Computed values

formula; symmetry; case; method; result; expt.
Sc2SbS; R-3m; -; r²SCAN; "rms Fermi velocity 5.08 10⁵ m/s; ωp (E ∥ a) 4.23 eV; ωp (E ∥ b) 4.23 eV; ωp,c 3.04 eV"; -
AlKSb4; Pnma; -; perturbation theory (r²SCAN); ε∞ used in AMSET 11.2; -
CsSn2As3O12; R-3; -; HSE; ΔEf -1.50 eV/atom; -
CdGa4As4S; R3m; -; G0W0@r²SCAN (with r²SCAN's spin-orbit coupling added); "calculated direct QP gap (G₀W₀+SOC) 1.32 eV; calculated difference between the direct and fundamental band gaps (G0W0+SOC) 0.00 eV"; -
B20 ruthenium monosilicide; -; -; G0W0 with spin-orbit coupling; calculated bandgap energy 0.37 eV; band gap 0.31 eV (activated resistivity)
ZrHf4C4; I4/m; -; Eliashberg theory (on r²SCAN's linear response, with PBEsol's spin-orbit correction); "r2SCAN electronic specific heat coefficient γ, including any spin-orbit correction 5.47 mJ/(mol K²); superconducting transition temperature from anisotropic Eliashberg theory in r2SCAN, including any correction for spin-orbit coupling 0.0 K; electron-phonon coupling constant λ 0.27; superconducting transition temperature from isotropic Eliashberg theory 0.0 K; electron–phonon coupling constant times mean square phonon energy (r2SCAN, including any spin–orbit correction) 637 meV²; Allen-Dynes logarithmic average frequency ωln (r2SCAN, any SOC correction included) 34.4 meV"; -
Zr4N3; C2/m; (2 0 1) facet; r²SCAN; surface formation energy 1.92 J/m2; -
NaFe2Mo2O8(OH)·H2O; Cm; -; r²SCAN; compression modulus 56 GPa; -